Computed values

formula & symmetry & case & functional & computed band gap [eV] & measured \\
\hline
triclinic AuAg$_3$O$_6$ & #1 & - & r²SCAN & 0.65 & - \\
high quartz (silica) & - & +1.2% [0001] uniaxial strain & M05-2X & 10.69 & unstrained SiO2 (amorphous, fused silica): band gap 9.0 eV (298 K) \\
tetragonal TlNi$_5$P & #123 & - & PBEsol & 0.00 & - \\
Au5Al & P4/mmm & +0.8% biaxial strain in the (001) plane & MS0 & 0.00 & - \\
tetragonal GaHgCdCuTe$_4$ & #82 & - & B1WC & 0.82 & - \\
A15 Nb$_3$Si & - & under biaxial strain of +2.4% in the (111) plane & r²SCAN & 0.00 & unstrained Nb3Si (A15, Pm-3n): band gap 0 eV (a metal, no gap) \\
orthorhombic InHf$_3$P & #63 & - & PBEsol & 0.00 & - \\
monoclinic CBr$_2$OS & #14 & - & DD-r²SCANH+SOC & 4.55 & - \\
monoclinic ordered Mg$_{0.5}$Cd$_{0.25}$Zn$_{0.25}$S & #8 & ordered, space group Cm & HSE06 & 3.24 & - \\
rhombohedral Ti$_3$TaSi$_4$C$_8$ & #160 & at 2 GPa & r²SCAN & 0.00 & - \\
AgAuZnSiS4 & I-4 & -1% biaxial strain in the (001) plane & B1WC & 1.88 & - \\
CH3GeNO & Pnma & at 6 GPa & DD-r²SCANH & 7.98 & - \\
tetragonal tristrontium aluminate & #139 & - & LDA & 1.96 & Sr3Al2O6 (Pa-3): band gap 6.3 eV \\
monoclinic AgScSrTe$_3$ & #11 & - & HSE06 & 1.08 & - \\
rhombohedral Bi$_6$O$_8$S & #148 & at 10 GPa & r²SCAN & 2.05 & - \\
orthorhombic IrZr$_2$Si$_2$ & #71 & - & WC & 0.00 & - \\
rhombohedral In$_2$YRbCl$_6$ & #146 & - & GW (G0W0@r²SCAN) & 5.99 & - \\
tetragonal Bi$_2$Li$_2$O$_2$SSe & #99 & - & HSE06+D3 & 2.16 & - \\
triclinic C$_8$H$_6$O$_4$S$_2$W & #2 & at 2 GPa & HSE06+D3 & 2.39 & - \\
orthorhombic GaY$_3$O$_6$ & #36 & under biaxial strain of +1% in the (001) plane & PBEsol & 3.60 & unstrained GaY3O6 (Cmc21): band gap 5.49 eV (powder, UV-visible absorption) \\
trigonal silicon carbide & #156 & - & evGW0@r²SCAN & 2.77 & SiC (α, P63mc): band gap 3.0 eV (300 K) \\
C4H4FN3O & P21/c & at 4 GPa & HSE06+D3 & 4.17 & - \\
monoclinic FeSbTe & #14 & +1.5% [100] uniaxial strain & AM05 & 0.43 & - \\
orthorhombic Sb$_3$SeS & #63 & - & LDA & 0.00 & - \\